Calculations on HfV2TaC4 (Pmm2) with DFT-HSE06 yield a D(E) averaged from about 0.2 eV below to about 0.2 eV above E_F of 0.275 states/eV per atom.

With HISS, we obtain for Mo2Ru2CoIrSi6 (Fmm2) (+3.6% shear strain between [010] and [001]) a computed electronic band gap of 0.00 eV.

Calculations on Co4Pt (Immm) (in the unit cell of Co4Ni) with DFT (LDA) yield a total magnetic moment per atom of 1.29 μ_B/atom.

Calculations on dicalcium cuprate (Immm) with CHGNet 0.3.0 (machine-learned potential) yield a cell volume per atom of 12.8 Å³/atom. As measured, Ca2CuO3 (Immm) has a volume of 12.56 Å³/atom (diffraction).

Calculations on germanium disulfide (P3121) (under biaxial strain of -1.5% in the (0001) plane) with DFT-HSE06 yield a computed lowest direct band-gap energy E_dir of 3.067 eV, an E(ε) − E(0) of 2.057 meV per atom and a mean in-plane stress (negative in compression) of -0.963 GPa.

Calculations on ordered NbAs0.25P0.75 (Pmm2) (under biaxial strain of -4.5% in the (001) plane) with DFT-PBEsol yield a cell volume per atom of 15.3 Å³/atom.

Calculations on Mg5S4Te (I-4m2) (+2.25% biaxial strain in the (001) plane, other dimensions held) with DFT-PBEsol (remark: without LO-TO splitting) yield a highest phonon wavenumber at q = 0 (without LO–TO splitting) of 358 cm-1.

With HSE03, we obtain for tantala (Pmmn) (under biaxial strain of -3% in the (001) plane) a computed lowest direct band-gap energy E_dir of 4.825 eV. Measurements on unstrained Ta2O5 (Amm2) find a band gap of 4.0 eV (powder, diffuse reflectance).

Calculations on 2H delafossite YCuO2 (strained +1.2% in shear between [11-20] and [1-100]) with DFT-r2SCAN (remark: without LO-TO splitting) yield a highest phonon wavenumber at q = 0 (without LO–TO splitting) of 733 cm-1.

With SevenNet-0 (machine-learned potential), we obtain for BiZnAsO (R-3m) (remark: without LO-TO splitting) a highest phonon wavenumber at q = 0 (without LO–TO splitting) of 347 cm-1.

With DFT-PBEsol, we obtain for 27R-silicon carbide (uniaxial strain ∥ [0001]: -2%) an E(ε) − E(0) of 7.044 meV per atom and a σ_uniaxial (tensile > 0) of -10.99 GPa.

With DFT-PBEsol, we obtain for Pb4CdS5 (I4/m) (remark: doubtful) an orientationally averaged electronic relative permittivity ε_r,∞ of 15.63 and a directionally averaged long-wavelength refractive index of 3.953.